First-principles data

[RPBE] LuZrGa₄ intermetallic (No. 119), (001) face: E_ads(N) from RPBE = -0.94 eV
[r2SCAN+U] pyroxmangite (MnSiO3) (P-1), (01-1) surface: surface formation energy = 0.73 J/m²
[r²SCAN] GaB₆ (gallium boride) (No. 12): atomic volume = 8.9 Å³ per atom
[r²SCAN] HfCo₂Si₂ (hafnium cobalt silicide) (No. 129): Fermi velocity (RMS average) = 3.88 10⁵ m/s, Drude plasma frequency for E ∥ a = 4.13 eV, ωp,b = 4.13 eV, c-axis plasma frequency = 2.65 eV
[an optimally tuned hybrid (PBE-based)] AcZrO₂N (No. 62): optimally tuned short-range exact-exchange fraction = 15.3 %, mean-square spread of the Wannier orbital chosen for optimal tuning = 2.38 Å²
[HSE06] CaCN₂ (No. 166): atomic volume = 14.6 Å³ per atom; vs observed: volume = 14.54 Å³/atom (diffraction)
[r²SCAN] ThCr2Si2-type SrCo2Si2 (I4/mmm): net spin moment = 0.00 μB per atom
[RPA, on RPBE's structures] MnP-type PtGe(011) (No. 62), sites: 1: ΔE_H* (RPA) = -0.22 eV